Calculated properties

tetragonal Na₂InGaSn₄ (No. 122) was studied in DFT (r2SCAN), where its magnetic moment per atom equals 0.0 μ_B/atom.
Within r²SCAN, Reuss's bound at 300 K, beta-tungsten silicide is found to have a r2SCAN Reuss-averaged bulk modulus at room temperature of 229.4 GPa. As measured, WSi2 (I4/mmm) has a bulk modulus of 222 GPa.
Sc2CF (R-3m) was studied in DFT (PBEsol), where its rigidity modulus equals 67 GPa and its elastic modulus equals 165 GPa.
cubic gallium orthovanadate (No. 205) was studied in DFT (r2SCAN), where its low-frequency dielectric constant equals 6.
hexagonal Zn₂Mo₃O₈ (No. 186) was studied in DFT (r2SCAN), where its atomic volume equals 11 A^3/atom. In experiments on it, the volume is 11.03 Å³/atom (293 K, diffraction).
Within DFT (r2SCAN), orthorhombic BeAu₂SiSe₄ (No. 23) is found to have an atomic volume of 24 A^3/atom.
Within DFT (r2SCAN), monoclinic Ti₃W₂ReSi₁₂ (No. 3) is found to have a magnetic moment per atom of 0.0 μ_B/atom.
tetragonal TiTaRu₄GaGe (No. 123) (temperature: 300) was studied in DFT (r2SCAN), where its relative weight of four-phonon processes in the scattering of heat-conducting phonons at room temperature (r2SCAN Boltzmann transport) equals 7.4 % and its Λ50 at room temperature (phonon BTE, r2SCAN) equals 26.6 nm.
Within r²SCAN, quasi-harmonic to first order, kotulskite (palladium monotelluride) (No. 194) is found to have a r2SCAN-calculated average linear thermal expansivity at room temperature of 14.8 10⁻⁶/K, a linear thermal expansivity α averaged from 300 K to 1000 K using the r2SCAN meta-GGA of 15.1 10⁻⁶/K, a mode-averaged Grüneisen parameter at room temperature calculated with the r²SCAN functional of 2.41 and a thermal pressure coefficient αK_T at room temperature calculated with r²SCAN of 4.55 MPa/K.
Within DFT (r2SCAN), the (10-14) surface of Zr2CoNiGeSb (R3m) (no spin) (remark: may be polar) is found to have a surface energy of 2.0 J m⁻².
SnGeTe2 (R3m) (temperature: 300) was studied in DFT (r2SCAN), where its c-axis lattice thermal conductivity at room temperature from the Boltzmann transport equation with r2SCAN equals 0.93 W m-1 K-1.
tetragonal NbBO₄ (No. 141) (gap: G0W0) was studied in r²SCAN with the gap of G₀W₀@r²SCAN, with independent particles, where its largest principal refractive index in the long-wavelength limit equals 2.28 and its single-oscillator energy E0 equals 8.8 eV.